DFT results

Measurements on N2 (Pa-3) find an optical gap of 8.5 eV (film, 6 K, VUV absorption). We ran r²SCAN+D3(BJ) on nitrogen (space group No. 194) (uniaxial strain ∥ [11-20]: +3%) and found that its computed band gap is 7.37 eV.
When RhFe$_5$ (space group No. 12) is calculated with PBEsol, the computed band gap is 0.00 eV.
We ran HSE06 on L12 PdNi$_3$ and found that its computed band gap is 0.00 eV.
We ran PBEsol on ZnPt$_3$V$_2$ (space group No. 123) (ε = +1.5% along [001], all other strain components zero) and found that its computed band gap is 0.00 eV.